Within HSE06+D3(BJ)-ATM, ordered InGa<sub>0.5</sub>Al<sub>0.5</sub>O<sub>3</sub> [P-6m2] (+3% uniaxial strain along [11-20]) is found to have a theoretical smallest direct gap of 4.022 eV.
Within PBE, a 2D slab of platinum diselenide (PtSe<sub>2</sub>) is found to have a theoretical smallest direct gap of 1.597 eV.
As measured, WMoS2Se2 (alloy, P63/mmc) has an optical gap of 1.74 eV (nanostructure, UV-Vis absorbance). Within r²SCAN, WMoS2Se2 [P-3m1] (+1% uniaxial strain along [1-100], other dimensions held) is found to have a theoretical smallest direct gap of 1.309 eV.
Measurements on unstrained MgCl2 (R-3m) find a band gap of 7.5 eV (estimated from Cl K X-ray emission and absorption spectra). Within GW (G₀W₀@LDA), magnesium chloride (MgCl<sub>2</sub>) [P4<sub>2</sub>/mnm] (+1% biaxial strain in the (001) plane) is found to have a theoretical smallest direct gap of 7.072 eV.